How well do first-principles methods describe Ag8GeS6 (Pna21)?

Volume. Calculations give 21.99 Å³/atom with LAK, 20.63 Å³/atom with HSE, 19.39 Å³/atom with PBE+D3, 19.48 Å³/atom with HSEsol, 19.6 Å³/atom with r2SCAN+rVV10, 19.7 Å³/atom with r2SCAN+D4, 18.92 Å³/atom with revPBE+D3, 19.55 Å³/atom with r2SCAN+D3, 20.58 Å³/atom with PBE0, 20.13 Å³/atom with r²SCAN, 20.46 Å³/atom with r2SCAN-L, 19.12 Å³/atom with HSE06+D3, 20.26 Å³/atom with r2SCAN0 and 20.18 Å³/atom with r2SCANh. Measurements give 19.99 Å³/atom (diffraction).

Band gap. Calculations give 0.93 eV with r2SCAN with spin-orbit coupling, on the r2SCAN structure, 1.49 eV with G0W0 from r2SCAN, plus r2SCAN's shift by spin-orbit coupling, on the r2SCAN structure, 1.33 eV with GLLB-SC, on the r2SCAN structure, 1.61 eV with mTASK, on the r2SCAN structure, 1.50 eV with G0W0 from r2SCAN, on the r2SCAN structure, 0.95 eV with r²SCAN, 0.94 eV with r2SCAN+D3, 2.20 eV with PBE0, on the r2SCAN structure, 1.47 eV with HSEsol, 1.88 eV with B3LYP, on the r2SCAN structure, 1.53 eV with HSE, 2.45 eV with r2SCAN0, 2.19 eV with PBE0 and 2.47 eV with r2SCAN0, on the r2SCAN structure. In the lab it is 1.39 eV (single crystal, photocurrent quantum yield spectra) and 1.4 eV (single crystal).

Density. Calculations give 6.05 g/cm³ with HSE and 6.2 g/cm³ with r²SCAN. Measurements give 6.29 g/cm³ (argyrodite, orthorhombic, natural mineral, may contain Sn).

Formation energy. Calculations give -0.259 eV/atom with r2SCANh, -0.217 eV/atom with r2SCAN+D3, -0.216 eV/atom with r2SCAN+rVV10, -0.316 eV/atom with LAK, -0.311 eV/atom with r2SCAN0, -0.135 eV/atom with revPBE+D3, -0.229 eV/atom with r2SCAN+D4, -0.21 eV/atom with HSE06+D3, -0.139 eV/atom with PBE+D3, -0.236 eV/atom with HSE, -0.218 eV/atom with r2SCAN-L, -0.228 eV/atom with HSEsol, -0.247 eV/atom with PBE0 and -0.225 eV/atom with r²SCAN. Measurements give -288 kJ/mol, or -0.199 eV per atom (formation enthalpy, at 298 K, by electromotive force measurements), -310 kJ/mol, or -0.214 eV/atom (formation enthalpy, 298 K, EMF) and -287.9 kJ/mol, or -0.1989 eV/atom (formation enthalpy, powder, 298 K, EMF with Ag4RbI5 solid electrolyte).